- Ni2PtPd in P4mm, at the lattice parameters of CoPtNi2: DFT-PBE ωp ∥ c 5.463 eV, ρ0λ averaged over transport directions 6.380 10⁻¹⁶ Ω m², basal-plane resistivity scaling figure of merit (ρ0λ) 5.739 10⁻¹⁶ Ω m², c-axis resistivity scaling figure of merit (ρ0λ) 8.217 10⁻¹⁶ Ω m²
- iron palladium in R-3m: DFT-PBE ωp ∥ c 5.489 eV, ρ0λ averaged over transport directions 7.837 10⁻¹⁶ Ω m², basal-plane resistivity scaling figure of merit (ρ0λ) 6.680 10⁻¹⁶ Ω m², c-axis resistivity scaling figure of merit (ρ0λ) 11.99 10⁻¹⁶ Ω m²
- CoPdNi2 in R3m: DFT-PBE ωp ∥ c 5.423 eV, ρ0λ averaged over transport directions 5.945 10⁻¹⁶ Ω m², basal-plane resistivity scaling figure of merit (ρ0λ) 5.154 10⁻¹⁶ Ω m², c-axis resistivity scaling figure of merit (ρ0λ) 8.576 10⁻¹⁶ Ω m²
- TiMoN2 in R3m: DFT-PBEsol (remark: doubtful) ωp ∥ c 1.942 eV, c-axis resistivity scaling figure of merit (ρ0λ) 35.34 10⁻¹⁶ Ω m²
- TiNiCuAl in P4mm: DFT-PBE ωp ∥ c 4.327 eV, ρ0λ averaged over transport directions 8.453 10⁻¹⁶ Ω m², basal-plane resistivity scaling figure of merit (ρ0λ) 7.141 10⁻¹⁶ Ω m², c-axis resistivity scaling figure of merit (ρ0λ) 13.36 10⁻¹⁶ Ω m²
- FeNi3 in P4/mmm: DFT-PBEsol ωp ∥ c 5.480 eV, ρ0λ averaged over transport directions 5.472 10⁻¹⁶ Ω m², basal-plane resistivity scaling figure of merit (ρ0λ) 4.588 10⁻¹⁶ Ω m², c-axis resistivity scaling figure of merit (ρ0λ) 8.901 10⁻¹⁶ Ω m²
- NiFe in P4/mmm, at the lattice parameters of FePd: DFT-PBE ωp ∥ c 6.053 eV, ρ0λ averaged over transport directions 7.453 10⁻¹⁶ Ω m², basal-plane resistivity scaling figure of merit (ρ0λ) 7.100 10⁻¹⁶ Ω m², c-axis resistivity scaling figure of merit (ρ0λ) 8.278 10⁻¹⁶ Ω m²
- ordered HfSe1.5Te0.5 in P3m1, at the lattice parameters of Pt2Se3Te: PBE+D3(BJ) (remark: doubtful) ωp ∥ c 1.413 eV, c-axis resistivity scaling figure of merit (ρ0λ) 101.0 10⁻¹⁶ Ω m²
- HfTaN2 in P-3m1: DFT-PBEsol (remark: doubtful) ωp ∥ c 3.872 eV
- PdPtFe2 in P4/mmm: DFT-PBE ωp ∥ c 5.578 eV, ρ0λ averaged over transport directions 8.332 10⁻¹⁶ Ω m², basal-plane resistivity scaling figure of merit (ρ0λ) 7.226 10⁻¹⁶ Ω m², c-axis resistivity scaling figure of merit (ρ0λ) 12.01 10⁻¹⁶ Ω m²
- Pt2CoFe in I-4m2: DFT-PBE ωp ∥ c 5.216 eV, ρ0λ averaged over transport directions 9.402 10⁻¹⁶ Ω m², basal-plane resistivity scaling figure of merit (ρ0λ) 10.17 10⁻¹⁶ Ω m², c-axis resistivity scaling figure of merit (ρ0λ) 8.170 10⁻¹⁶ Ω m²
- CuNiCo2 in P-6m2: DFT-PBE ωp ∥ c 5.385 eV, ρ0λ averaged over transport directions 7.133 10⁻¹⁶ Ω m², basal-plane resistivity scaling figure of merit (ρ0λ) 6.280 10⁻¹⁶ Ω m², c-axis resistivity scaling figure of merit (ρ0λ) 9.790 10⁻¹⁶ Ω m²
- AlB2-type chromium diboride: DFT-PBE ωp ∥ c 6.320 eV, ρ0λ averaged over transport directions 6.160 10⁻¹⁶ Ω m², basal-plane resistivity scaling figure of merit (ρ0λ) 6.778 10⁻¹⁶ Ω m², c-axis resistivity scaling figure of merit (ρ0λ) 5.210 10⁻¹⁶ Ω m²
- TiNbN2 in R3m: DFT-PBEsol (remark: doubtful) ωp ∥ c 4.732 eV; vs observed: Ti0.5Nb0.5N (alloy, Fm-3m): plasma energy = 8.67 eV (film, ellipsometry)
- Au2Mn in I4/mmm, P = 10 GPa: DFT-PBE ωp ∥ c 6.235 eV, ρ0λ averaged over transport directions 11.49 10⁻¹⁶ Ω m², basal-plane resistivity scaling figure of merit (ρ0λ) 10.69 10⁻¹⁶ Ω m², c-axis resistivity scaling figure of merit (ρ0λ) 13.50 10⁻¹⁶ Ω m²
- PtPdCo in P3m1: DFT-PBE ωp ∥ c 5.362 eV, ρ0λ averaged over transport directions 6.376 10⁻¹⁶ Ω m², basal-plane resistivity scaling figure of merit (ρ0λ) 5.370 10⁻¹⁶ Ω m², c-axis resistivity scaling figure of merit (ρ0λ) 10.19 10⁻¹⁶ Ω m²